crystal & space group & case & functional & remark & highest optical phonon frequency at Γ [cm⁻¹] & experiment \\
\hline
Mo3S4Se2 & - & 2D sheet, under an in-plane biaxial strain of +1% & GFN1-xTB (tight binding) & without LO-TO splitting & 384 & - \\
LuF3 & P-3m1 & -3.6% uniaxial strain along [0001] & PBE & without LO-TO splitting & 538 & unstrained LuF3 (Pnma): highest zone-centre phonon 528 cm⁻¹ (295 K, polarized Raman) \\
calcium hydride & #225 & at p = 4.5 GPa & PET-OMat-S+D3(BJ) (machine-learned potential) & without LO-TO splitting & 1058 & - \\
B8 aluminium phosphide & - & +1% biaxial strain in (0001), no Poisson relaxation & PBEsol & without LO-TO splitting & 433 & - \\
TiTaC2 & #59 & +0.8% [100] uniaxial strain & r²SCAN & without LO-TO splitting & 667 & - \\
LiAgClBr & P4/mmm & - & PBE & without LO-TO splitting & 151 & - \\
magnesium arsenide & #224 & biaxial ε∥ = +0.8%, (001) plane & r²SCAN & without LO-TO splitting & 367 & - \\
BAl5N5P & P3m1 & - & PET-OMAD-S (machine-learned potential) & without LO-TO splitting & 893 & - \\
AlVO4 & P-421m & - & SevenNet-0 (machine-learned potential) & without LO-TO splitting & 895 & - \\
ordered Mg0.5Zn0.5O & #12 & - & PBEsol & without LO-TO splitting & 569 & - \\
rock-salt hafnium monoboride & - & - & SevenNet-l3i5 (machine-learned potential) & without LO-TO splitting & 503 & - \\
W2Al3 & #69 & - & PET-OMAD-S (machine-learned potential) & without LO-TO splitting & 349 & - \\
cadmoselite (cadmium selenide) & - & - & r²SCAN & without LO-TO splitting & 185 & - \\
YLuSi2O7 & C2 & - & PBEsol & without LO-TO splitting & 1062 & - \\
TaCrN2 & #25 & - & MACE-MPA-0 (machine-learned potential) & without LO-TO splitting & 479 & - \\
ordered Ge0.625Si0.375 & #156 & -1.6% [11-20] uniaxial strain & PBEsol & without LO-TO splitting & 476 & - \\
CaAuAs & P63/mmc & +2% biaxial strain in the (10-10) plane, other dimensions held & PBEsol & without LO-TO splitting & 201 & - \\
molybdenum phosphide & #187 & biaxial ε∥ = +1.2%, (0001) plane & PBEsol & without LO-TO splitting & 405 & unstrained MoP (P-6m2): highest zone-centre phonon 409 cm⁻¹ (single crystal, Raman at room temperature) \\
K4ZnP2 & R-3m & - & PBE & without LO-TO splitting & 395 & highest zone-centre phonon 415 cm⁻¹ (powder, far-infrared absorption) \\
Fe2PtNi & #166 & - & SevenNet-0 (machine-learned potential) & without LO-TO splitting & 312 & - \\
NiZnSn2 & #164 & biaxial ε∥ = -1%, (0001) plane & PBE & without LO-TO splitting & 210 & - \\
GaAl2As3 & #156 & at the lattice parameters of GaAl2P3 & PBE & without LO-TO splitting & 413 & - \\
B3 magnesia & - & - & PBE & doubtful; without LO-TO splitting & 468 & MgO (rocksalt, Fm-3m): highest zone-centre phonon 396.5 cm⁻¹ (single crystal, 295 K, infrared reflectance) \\
Sr2HfSnO6 & #87 & +2% axial strain along [110] at fixed cross-section & LDA & without LO-TO splitting & 796 & - \\